DFT results

With DFT (PBE), we obtain for Ag5NiSn2 (Pm) (+0.5% biaxial strain in the (100) plane) a volume of 19 Å³ per atom.
Calculations on α-quartz silicon(IV) oxide (+2% uniaxial strain along [1-100]) with DFT (PBE) yield a lattice constant a of 5.097 Å, a lattice constant c of 5.497 Å, a density of 2.446 g/cm³, a mean distance to the nearest neighbour of 1.626 Å, a shortest distance from Si to its first shell of neighbours of 1.626 Å and a longest distance from Si to its first shell of neighbours of 1.629 Å. Experiment gives unstrained SiO2 (alpha quartz, P3121) a = 4.913, c = 5.405 Å (298 K, X-ray powder diffraction). Experiment gives unstrained SiO2 (β-quartz (low-temperature, trigonal), P3121) a density of 2.65 g/cm³ (298 K).
With DFT (r2SCAN), we obtain for magnesium titanium trioxide (C2/m, No. 12) (+3% biaxial strain in the (001) plane) a calculated smallest direct gap of 3.343 eV. Experimentally, unstrained MgTiO3 (geikielite, R-3) has a band gap of 3.7 eV.
Calculations on CoPtSi₂ (Pmc2₁, No. 26) (+2.4% uniaxial strain along [100], other dimensions held) with DFT (r2SCAN) yield a density of states within about 0.2 eV of the Fermi level of 0.173 states/eV per atom.
Calculations on ε-indium(II) selenide with optB88-vdW yield a shear modulus (Hill average) of 13.11 GPa, a Young's modulus (Hill average) of 33.60 GPa, an energy relative to the P63/mmc structure of -1.42 meV/atom and a Poisson's ratio (Hill average) of 0.281.
With WC, we obtain for InCuAgIr (Pmmm, No. 47) (-0.75% biaxial strain in the (001) plane) a density of states within about 0.2 eV of the Fermi level of 0.267 states/eV per atom and a mean Fermi velocity of 6.802 10⁵ m/s.
Calculations on CoPbF₅ (P2₁/c, No. 14) with PBE+U yield a formation energy of -2.4 eV per atom.
Calculations on Nb₂TaK₃O₉ (Cmmm, No. 65) (+1.6% biaxial strain in the (001) plane) with MACE-MPA-0 (machine-learned potential) yield an energy relative to the unstrained cell of 7.899 meV/atom and a mean in-plane stress, positive in tension of 5.769 GPa.
With DFT (PBEsol), we obtain for an atomically thin sheet of Zr₂P₂ClBr (+2% biaxial strain in its plane) a mean electron effective mass of 0.78 electron masses.
Calculations on rock-salt YbSe (Fm-3m) with DFT (PBEsol) (remark: doubtful) yield a lattice constant a of 5.795 Å, a mean distance to the nearest neighbour of 2.897 Å, a shortest distance from Yb to its first shell of neighbours of 2.897 Å and a longest distance from Yb to its first shell of neighbours of 2.897 Å. In the lab, it shows a = 5.932 Å (diffraction).
With DFT (PBEsol), we obtain for Li5AgO2S (P4/mmm) a lattice constant a of 3.782 Å, a lattice constant c of 8.117 Å, a density of 2.955 g/cm³, a mean distance to the nearest neighbour of 2.014 Å, a shortest distance from Li to its first shell of neighbours of 1.920 Å and a longest distance from Li to its first shell of neighbours of 2.036 Å.
Calculations on InGa3Se2S2 (P3m1) (+3% biaxial strain in the (0001) plane) with PBE+D3(BJ) yield a mean electron effective mass of 0.09 electron masses.
With DFT (PBEsol), we obtain for AlLaK₂Te₄ (C2/m, No. 12) a transverse speed of sound in a polycrystal of 1.846 km/s and an elastic Debye temperature of 188.9 K.
Calculations on Al₄Ga₂PAs₅ (P3m1, No. 156) with DFT (PBE) yield a calculated smallest direct gap of 0.944 eV.
Calculations on Ga₅Sb₄As (R3m, No. 160) with DFT (PBEsol) yield a volume of 27 Å³ per atom.
Calculations on Ba3ZrTi2O9 (Pmm2) (at 6 GPa) with DFT (r2SCAN) yield a calculated band gap of 2.6 eV.
With DFT (LDA), we obtain for cubic germanium(II) telluride (Fm3̄m, No. 225) a formation energy of -0.1 eV per atom. In the lab, GeTe (R3m) shows a formation enthalpy of -33.5 kJ/mol.
With PET-OMat-S (machine-learned potential), we obtain for CoPt7Si8 (Pm) a bulk modulus of 177 GPa.
Calculations on Mn₃PF₁₂ (Im3̄m, No. 229) with PBE+U yield a net magnetic moment of 0.9 μB per atom.
Calculations on Nb₃HfN₄ (Pmm2, No. 25) with DFT (PBEsol) yield a lattice constant a of 2.991 Å, a lattice constant b of 5.483 Å, a lattice constant c of 5.188 Å, a density of 10.02 g/cm³, a mean distance to the nearest neighbour of 2.194 Å and a shortest distance from N to its first shell of neighbours of 2.181 Å.
With MACE-MPA-0 (machine-learned potential), we obtain for Cd₂F₃Cl (R3m, No. 160) (at 2 GPa) a volume of 16 Å³ per atom.
Calculations on NbGaSn₂O₆ (P4/mmm, No. 123) with DFT (PBE) yield a density of 6.450 g/cm³, a mean distance to the nearest neighbour of 2.121 Å, a lattice constant a of 3.995 Å, a lattice constant c of 8.000 Å and a mean distance from the Sn site to its 12 nearest neighbours of 2.837 Å.
Calculations on TaNb₂VO₈ (P2/m, No. 10) with DFT (LDA) yield a density of states within about 0.4 eV of the Fermi level of 0.511 states/eV per atom, a spin polarisation near the Fermi level of 28.20 % and a largest spin moment on one atom of 1.665 μB.
With DFT (r2SCAN), we obtain for InAgPBr (P2/m, No. 10) a density of states within about 0.4 eV of the Fermi level of 0.217 states/eV per atom.
With DFT (PBEsol), we obtain for NiPtGeSi (Pmn2₁, No. 31) a lattice constant a of 3.550 Å, a lattice constant b of 5.426 Å, a lattice constant c of 5.859 Å, a density of 10.43 g/cm³ and a mean distance to the nearest neighbour of 2.365 Å.
Calculations on NaKGeF6 (F-43m) with DFT (PBE) yield a volume of 16 Å³ per atom.
With DFT (LDA), we obtain for NaIO2Br2 (Cmcm) (remark: doubtful) a mean electron effective mass of 0.52 electron masses.
Calculations on NiPt₃Ti₄Ge₄ (R3m, No. 160) with SCAN yield a calculated band gap of 1.0 eV.
Calculations on MoWSe₂Te₂ (P6̄m2, No. 187) (-1.2% biaxial strain in the (0001) plane) with PBE+D3(BJ) yield a strain normal to the (0001) plane of 0.505 %.
With PET-OMAD-S (machine-learned potential), we obtain for PtPdSbP (P3m1, No. 156) an elastic constant C11 of 149.5 GPa, an elastic constant C12 of 106.8 GPa, an elastic constant C13 of 128.5 GPa, an elastic constant C33 of 172.9 GPa and an elastic constant C44 of -70.89 GPa.
Calculations on GeHf₂O₆ (C2, No. 5) with DFT (PBE) yield a mean distance from the Hf site to its 4 nearest neighbours of 1.947 Å.
Calculations on PbSnO₂ (P4/nmm, No. 129) with DFT (LDA) yield a formation energy of -1.4 eV per atom.